{"formula": "orthorhombic tungsten diphosphide (WP2)", "sg": "Cmc2_1, orthorhombic", "xc": "r2SCAN", "calculated density [g/cm^3]": 9.200, "mean NN distance [Å]": 2.267, "unit cell dimension a [Å]": 3.184, "lattice parameter b [Å]": 11.17, "unit-cell parameter c [Å]": 4.990, "minimum distance from W to any other atom [Å]": 2.485, "experiment": "density 9.17 g/cm³ (MoP2 type), a = 3.165, b = 11.16, c = 4.973 Å (diffraction, on the paper's own axes)"}
{"formula": "tetragonal Rb2LiBiCl6", "sg": "P4/mmm, tetragonal", "xc": "PET-OMat-S (machine-learned potential)", "remark": "without LO-TO splitting", "maximum zone-center phonon frequency (no LO-TO splitting) [cm^-1]": 245}